{"formula": "Zn4Se3Cl2", "sg": "P21", "xc": "r2SCAN+rVV10", "calculated density [g/cm³]": 4.60, "formation energy with respect to competing phases [meV per atom]": 43, "E_coh [eV/atom]": 2.92}
{"formula": "Ti3IrO", "sg": "Pnma", "case": "(121) surface", "xc": "DFT (r2SCAN)", "work function φ [eV]": 2.85}
{"formula": "BaCu2GeSe2S2", "sg": "P3121", "xc": "DFT (r2SCAN)", "shear modulus G [GPa]": 30, "Young's modulus [GPa]": 77}
{"formula": "antiperovskite Ca3SbN", "xc": "hybrid DFT (HSE06)", "calculated smallest direct band-gap energy Eg,dir [eV]": 1.10, "calculated SOC-corrected band gap [eV]": 0.97}
{"formula": "ReC12As3N12F32", "sg": "P1", "case": "(10-1) surface", "xc": "DFT (r2SCAN)", "γ_surf [J/m²]": 0.04}
{"formula": "BaSrCdTe3", "sg": "Pnma", "xc": "r2SCAN+rVV10", "average volume per atom [Å³ per atom]": 35.9}
{"formula": "YSiTe3", "sg": "R-3", "xc": "r2SCAN+D4", "calculated electronic band gap [eV]": 1.28}
{"formula": "CaB2C2", "sg": "I4/mcm", "xc": "HSEsol", "calculated electronic band gap [eV]": 0.93}
{"formula": "NbO (niobium monoxide)", "sg": "Pm-3m", "xc": "r2SCAN+rVV10", "E_form [eV/atom]": -2.26, "experiment": "formation enthalpy -412 kJ/mol (298 K)"}
{"formula": "CoIrGe2", "sg": "P21/m", "xc": "DFT (r2SCAN)", "shear modulus G [GPa]": 81, "Young's modulus [GPa]": 208}
{"formula": "Ca3MgTe4O16", "sg": "P2", "xc": "DFT (r2SCAN)", "electronic part of the relative permittivity at the r²SCAN level": 3.32}
{"formula": "Sr2MnGe3(PO4)6", "sg": "P-1", "case": "compare: mixture", "xc": "RPBE against the same mixture relaxed again", "RPBE formation energy with respect to the mixture of competing phases [meV per atom]": 20}
{"formula": "Mn13Ge2I24", "sg": "P1", "xc": "r2SCAN+U+rVV10", "calculated density [g/cm³]": 4.95, "formation energy with respect to competing phases [meV per atom]": 48}
{"formula": "Cd2TeI2", "sg": "I-4m2", "xc": "r2SCAN+rVV10", "calculated density [g/cm³]": 5.21, "formation energy with respect to competing phases [meV per atom]": 25, "E_coh [eV/atom]": 2.22}
{"formula": "Sr11P6O2", "sg": "P-4m2", "case": "(110) surface", "xc": "DFT (r2SCAN)", "γ_surf [J/m²]": 0.66}
{"formula": "CaYO2", "sg": "P4/mmm", "xc": "DFT (r2SCAN)", "net magnetization [μ_B/atom]": 0.00}
{"formula": "Th2V2O9", "sg": "Cmce", "xc": "r2SCAN+U", "B0 [GPa]": 112}
{"formula": "HfTiPbN", "sg": "P-6m2", "xc": "DFT (r2SCAN)", "average volume per atom [Å³ per atom]": 16.3}
{"formula": "LaCeLuPN5", "sg": "Fmmm", "case": "(011) surface", "xc": "DFT (r2SCAN)", "γ_surf [J/m²]": 1.60}
{"formula": "MnAlGe (manganese aluminum germanide)", "sg": "P4mm", "xc": "DFT (r2SCAN)", "E_form [eV/atom]": -0.12}
{"formula": "Ba3La7Cr7Ti3O30", "sg": "P1", "xc": "r2SCAN+U", "calculated electronic band gap [eV]": 2.19}
{"formula": "KLu2CuS4", "sg": "Cmcm", "case": "(130) surface, another cut", "xc": "DFT (r2SCAN)", "γ_surf [J/m²]": 0.65}
{"formula": "CaF2 (calcium fluoride)", "sg": "Fm-3m", "xc": "r2SCAN+rVV10", "E_form [eV/atom]": -4.29, "experiment": "formation enthalpy -1215 kJ/mol, or -4.198 eV/atom (fluorite, 298 K)"}
{"formula": "NbIn31Sn15SbTe16", "sg": "P1", "xc": "r2SCAN+rVV10", "remark": "the magnetic order is undecided", "maximum local moment m_max [μB]": 1.67, "μ_0M_s [T]": 0.00, "magnitude of the spin polarisation P at the Fermi energy [%]": 0.00, "magnetic energy difference ΔE = E_other − EFM (lowest-energy other order) [meV per magnetic atom]": -1}
{"formula": "Co2MoAl", "sg": "Fm-3m", "case": "(211) surface", "xc": "DFT (r2SCAN)", "γ_surf [J/m²]": 2.83}
{"formula": "Pb2AcIClF5", "sg": "C2", "case": "(13-1) surface", "xc": "r2SCAN+rVV10", "γ_surf [J/m²]": 0.53}
{"formula": "AlCr4Te4", "sg": "I4/m", "xc": "DFT (r2SCAN)", "calculated density [g/cm³]": 6.04, "formation energy with respect to competing phases [meV per atom]": 184, "E_coh [eV/atom]": 3.18, "density of states at the Fermi energy [per eV per atom]": 0.55}
{"formula": "HgCd2F6", "sg": "P-6", "xc": "r2SCAN+rVV10", "net magnetization [μ_B/atom]": 0.00}
{"formula": "NbSe2", "sg": "P63/mmc", "xc": "r2SCAN+rVV10", "average volume per atom [Å³ per atom]": 22.0, "experiment": "NbSe2 (P-6m2): volume 22.24 Å³/atom (diffraction)"}
{"formula": "Lu15AgBi16O48", "sg": "P1", "xc": "DFT (r2SCAN)", "shear modulus G [GPa]": 40, "Young's modulus [GPa]": 97}
{"formula": "LiCoC4O4", "sg": "P-43m", "xc": "DFT (r2SCAN)", "electronic part of the relative permittivity at the r²SCAN level": 2.52}
{"formula": "MgZnO2", "sg": "Pmmn", "xc": "r2SCAN+rVV10", "calculated electronic band gap [eV]": 3.15, "experiment": "Mg0.5Zn0.5O (alloy): band gap 4.5 eV (film)"}